DFT results

| formula | space group | case | method | result | measured |
|---|---|---|---|---|---|
| MoSSe | Cm, no. 8 | atomically thin sheet, 2L | PBE+D3(BJ) | calculated min. direct gap 1.435 eV | - |
| scandium aluminate | R32, no. 155 | - | DFT-PBE | ΔHf -3.2 eV atom⁻¹ | - |
| rhombohedral tungsten disulfide | - | atomically thin sheet, 1 layer thick | DFT-PBE | E_vac − E_VBM 5.7 eV | WS2 (R3m): ionisation energy = 5.74 eV (film, 1 layer) |
| Pb3SSeTe | I4mm, no. 107 | (100) face, slab thickness = 4.4 Å | DFT-HSE06 | E_vac − E_VBM 5.2 eV | - |
| Sc2BC2 | - | (110)-cut slab, ~9 Å thick | vdW-DF-C09 | electron work function 3.3 eV | - |
| Ti6AlSiC4 | P-6m2 | neutral H interstitial, 48-atom cell, from the pure elements | SevenNet-l3i5 (machine-learned potential) | formation energy E_f 0.0 eV | - |
| niobium diselenide | P63/mmc, no. 194 | neutral Se monovacancy (site 1 of 2), supercell size: 36 atoms | GFN1-xTB (tight binding) | DOS within ~0.4 eV of EF 0.996 states/eV per atom | - |
| hexagonal niobium diboride | - | (10-11) face, slab thickness = 12.5 Å | DFT-PBEsol | electron work function 4.4 eV | NbB2 (P6/mmm): work function = 4.03 eV (extrapolated to 0 K from linear high-temperature dependence) |
| AlB2N3 | I-4m2, no. 119 | (100) face, slab thickness = 8.1 Å | HSE06@PBE | calculated min. direct gap 2.794 eV | - |
| AlInGa2S6 | R3, no. 146 | - | PET-OMat-S (machine-learned potential) | transverse sound velocity vt of the polycrystalline aggregate 2.505 km/s; θD from the mean sound velocity 311.9 K | - |
| zinc silicon nitride | R3m, no. 160 | - | PET-OMAD-S (machine-learned potential) | isotropic shear modulus μ (Hill approximation) 94.60 GPa; Young's modulus E in the Hill approximation 241.8 GPa; elastic modulus C11 332.0 GPa; elastic modulus C12 111.0 GPa; elastic modulus C13 95.10 GPa; elastic modulus C33 367.6 GPa | - |
| ordered SnS0.5Te0.5 | Cm, no. 8 | (010) face, slab thickness = 6.4 Å | DFT (LDA) | conduction band minimum below the vacuum level 4.2 eV | - |